{"compound": "PdCuBe2", "space_group": "#123", "method": "r²SCAN", "V/N [A^3/atom]": 10.4}
{"compound": "FeNiP2", "space_group": "#11", "system": "wavelength: 633, thickness: 10", "method": "GGA-PBEsol", "CIELAB b*": 4, "C*": 4, "flat-surface solar absorptance [%]": 51, "visible light transmission (VLT) at 10 nm film thickness [%]": 27, "width of the spectral range with hyperbolic behavior [eV]": 0.00, "reflectance contrast between polarisations at 633 nm [points]": 4}
{"compound": "Hg2GeSe4", "space_group": "#82", "method": "r2SCAN+rVV10", "remark": "without LO-TO splitting", "top zone-centre optical mode [1/cm]": 279}
{"compound": "Sn3(PO4)F3", "space_group": "#146", "method": "the Bethe-Salpeter equation (on r2SCAN's bands)", "total oscillator strength of the first bright excitonic transition [per nm³]": 6.01, "singlet–triplet energy gap ΔE_ST [meV]": 848.8, "oscillator strength of the first bright exciton along its strongest polarization direction [per nm³]": 9.0, "S_1 exciton binding energy (BSE) [eV]": 0.841, "splitting between the lowest singlet and the lowest bright exciton [meV]": 0.000}
{"compound": "orthorhombic MgGeN2", "space_group": "#33", "method": "r2SCAN+rVV10", "crystallographic density D_x [g/cc]": 4.44, "ΔE vs. competing phases [meV atom⁻¹]": -258, "cohesive energy (E_coh) [eV atom⁻¹]": 4.66, "expt.": "density = 4.41 g/cm³ (X-ray density, X-ray powder diffraction)"}
{"compound": "CaCuIn2", "space_group": "#140", "method": "r2SCAN+rVV10", "total magnetic moment per atom [μB/atom]": 0.00}
{"compound": "CaMg", "space_group": "#221", "method": "r²SCAN", "V/N [A^3/atom]": 31.3}
{"compound": "BaSeO3", "space_group": "R3m", "method": "r²SCAN", "formation enthalpy [eV atom⁻¹]": -1.98, "expt.": "BaSeO3 (P21/m): formation enthalpy = -1041 kJ/mol"}
{"compound": "Sc3ZrCu4", "space_group": "Im-3m", "method": "r²SCAN", "total magnetic moment per atom [μB/atom]": 0.00}
{"compound": "LiAlO2", "space_group": "I41/amd", "method": "r²SCAN", "calculated VBM–CBM gap [eV]": 7.12}
{"compound": "LiPt2Cu", "space_group": "#160", "method": "r²SCAN", "crystallographic density D_x [g/cc]": 14.00, "cohesive energy (E_coh) [eV atom⁻¹]": 4.60, "total DOS at the Fermi energy [per eV per atom]": 0.336}
{"compound": "Ag2IF·H2O", "space_group": "#4", "method": "r2SCAN+rVV10", "calculated VBM–CBM gap [eV]": 1.48}
{"compound": "K2Li7Au", "space_group": "Amm2", "method": "r2SCAN, for the best-conducting or the mean polarisation", "lowest plasmon resonance energy (max-conductivity or avg. polarization) [eV]": 4.56}
{"compound": "LiTiRuGe", "space_group": "#216", "method": "isotropic Eliashberg theory in PBEsol", "isotropic Eliashberg T_c [K]": 12.5}
{"compound": "Na3AlF6", "space_group": "R3", "method": "r²SCAN", "total magnetic moment per atom [μB/atom]": 0.00}
{"compound": "AgBiTeI2", "space_group": "#156", "method": "HSE", "calculated VBM–CBM gap [eV]": 1.09}
{"compound": "wolframite-type InTaO4", "method": "Boltzmann equation in r2SCAN", "Wigner coherence term as a fraction of the total lattice thermal conductivity at 300 K (r2SCAN, Boltzmann transport) [%]": 3, "avg. lattice thermal conductivity (LTC) at 300 K with the r2SCAN meta-GGA [W m⁻¹ K⁻¹]": 12.7, "max-to-min anisotropy ratio of the phonon thermal conductivity at 300 K from r²SCAN BTE calculations": 1.69, "κ_lat along the lowest-conductivity axis (T = 300 K, BTE, r²SCAN) [W m⁻¹ K⁻¹]": 9.51, "mean fractional phonon linewidth at T = 300 K from r²SCAN Boltzmann transport calculations [%]": 1.4}
{"compound": "ThNI", "space_group": "#59", "system": "ISPIN = 1", "method": "r2SCAN+rVV10", "calculated VBM–CBM gap [eV]": 3.04}
{"compound": "TeO2", "space_group": "#4", "system": "ISPIN = 1", "method": "r2SCAN+rVV10", "V/N [A^3/atom]": 15.2, "expt.": "TeO2 (P41212): volume = 14.66 Å³/atom (diffraction)"}
{"compound": "Lu2O2S", "space_group": "#164", "method": "HSE06+D3", "formation enthalpy [eV atom⁻¹]": -3.42}
{"compound": "Ba7Hf6TiO21", "space_group": "R-3", "system": "start: r²SCAN", "method": "GW (G0W0@r2SCAN)", "calculated VBM–CBM gap [eV]": 5.01}
{"compound": "CaZrF6", "space_group": "#11", "method": "r²SCAN", "formation enthalpy [eV atom⁻¹]": -4.15}
{"compound": "TiTcRuSb", "space_group": "P4mm", "method": "r2SCAN+rVV10", "formation enthalpy [eV atom⁻¹]": -0.36}
{"compound": "KAgI2", "space_group": "Pnma", "method": "r2SCAN+rVV10", "formation enthalpy [eV atom⁻¹]": -0.96}